- orthorhombic MgZnO₂ [Pmn2₁, no. 31], +1.6% (001) biaxial strain: AM05 volume 12 Å³ per atom
- Hg4S3Se [P3m1]: Stillinger-Weber (force field) elastic constant C44 20.44 GPa, Poisson's ratio (Hill average) 0.341, longitudinal speed of sound in a polycrystal 3.462 km/s, transverse speed of sound in a polycrystal 1.699 km/s, elastic Debye temperature 192.2 K
- monoclinic VSn₂NbS₈ [P2/m, no. 10]: LDA net magnetic moment 0.1 μB per atom
- Mo4SSe7 [Cm], at 1 GPa: PBE+D3(BJ) (remark: doubtful) mean electron effective mass 0.51 electron masses
- tetragonal LuSiGeNbO₈ [I4̄m2, no. 119], 8 GPa: r2SCAN volume 11 Å³ per atom
- cubic Mg₃CuO₄ [Pm3̄m, no. 221]: PBEsol bulk modulus 172 GPa
- Ge3SnTi2O9 [P4/mmm]: PBE mean electron effective mass 0.30 electron masses
- half-Heusler ErNiSb, -1.5% (001) biaxial strain: r2SCAN calculated band gap 0.0 eV
- BaAg5 [P6/mmm]: MACE-MPA-0 (machine-learned potential) lowest optical phonon at the zone centre (negative if imaginary) 33.08 cm⁻¹
- orthorhombic KLaTi₂O₆ [Pmm2, no. 25]: PBEsol+U mean electron effective mass 0.66 electron masses
- trigonal Se [P3₁21, no. 152]: PBE+D3(BJ) bulk modulus 28 GPa [experiment: bulk modulus = 8.3 GPa (298 K)]
- monoclinic Mg₂CdZnO₄ [Pm, no. 6], +0.8% (001) biaxial strain: PBE volume 13 Å³ per atom
- tetragonal PbBi₂Te₄ [I4̄m2, no. 119]: PET-OMat-S (machine-learned potential) volume 37 Å³ per atom
- Mo₃S₄Se₂, 2D sheet, in-plane ε_xx = ε_yy = +1%: r2SCAN calculated smallest direct gap 1.572 eV
- orthorhombic Hg₂ZnTe₃ [Imm2, no. 44], +0.75% (010) biaxial strain: LDA lowest optical phonon at the zone centre (negative if imaginary) 25.24 cm⁻¹
- cubic TiAuPdSn [F4̄3m, no. 216], 15 GPa: SCAN density of states within about 0.2 eV of the Fermi level 0.442 states/eV per atom
- trigonal VSi₃C₄ [P3m1, no. 156]: PET-OMAD-S (machine-learned potential) bulk modulus 211 GPa
- tetragonal Ir₂NiSi₆ [I4/mmm, no. 139]: PBE formation energy -0.5 eV per atom
- Ruddlesden-Popper Sr₂TiO₄, +1% (110) biaxial strain: PW91 (remark: doubtful) hole mass (harmonic mean over directions) 1.496 m_e
- monoclinic InGaN₂ [Cm, no. 8], under uniaxial strain of +3% in the [001] direction: PBEsol hole mass (harmonic mean over directions) 0.157 m_e, energy relative to the unstrained cell 8.935 meV/atom, uniaxial stress, positive in tension 7.423 GPa
- monoclinic In₄Ga₃AlN₈ [Pm, no. 6]: PET-OMat-S+D3(BJ) (machine-learned potential) bulk modulus 148 GPa
- Pt6GeSi2 [P-6], -1% uniaxial strain along [0001]: PBEsol volume 15 Å³ per atom
- cubic Pt [Fm3̄m, no. 225]: PBE elastic constant C44 69.54 GPa, Poisson's ratio (Hill average) 0.392, longitudinal speed of sound in a polycrystal 3.988 km/s, transverse speed of sound in a polycrystal 1.679 km/s, elastic Debye temperature 226.3 K [experiment: C44 = 73.4 GPa (single crystal, 300 K, inelastic X-ray scattering), Poisson's ratio = 0.39 (298 K, annealed), longitudinal speed of sound = 4152 m/s (polycrystal), transverse speed of sound = 1730 m/s (293 K), Debye temperature = 230 K (fcc)]
- trigonal Mg₅ZnTe₆ [P31m, no. 157]: PBEsol volume 32 Å³ per atom
- rock-salt MnSe: r2SCAN (remark: not the ground state) density of states within about 0.2 eV of the Fermi level 0.182 states/eV per atom, mean Fermi velocity 3.995 10⁵ m/s, spin polarisation near the Fermi level 27.94 %, largest spin moment on one atom 4.380 μB
- tetragonal ZrTiO₄ [P4̄m2, no. 115], 10 GPa: PBEsol (remark: without LO-TO splitting) highest zone-center phonon frequency 708 cm⁻¹ [experiment: ZrTiO4 (zirconium titanate, Zr/Ti disordered, Pbcn) at ambient pressure: highest zone-centre phonon = 790 cm⁻¹ (powder, Raman spectroscopy)]
- SnSi2GeO8 [P-4m2]: HSE03 calculated band gap 4.9 eV
- orthorhombic TiWB₃ [Cmcm, no. 63]: PBE (remark: doubtful: it includes the strain energy of another functional's geometry) formation energy -0.5 eV per atom
- hexagonal NiBNP [P6̄m2, no. 187]: rev-vdW-DF2 density of states within about 0.2 eV of the Fermi level 0.531 states/eV per atom
- monoclinic TiSiN₂O [Cc, no. 9], under uniaxial strain of +0.5% in the [001] direction: PBEsol volume 14 Å³ per atom
- monoclinic GeSiN₂O [Cm, no. 8]: MACE-MPA-0 (machine-learned potential) volume 13 Å³ per atom
- orthorhombic Zr₂SnSiO₈ [Pmmm, no. 47]: PBEsol volume 11 Å³ per atom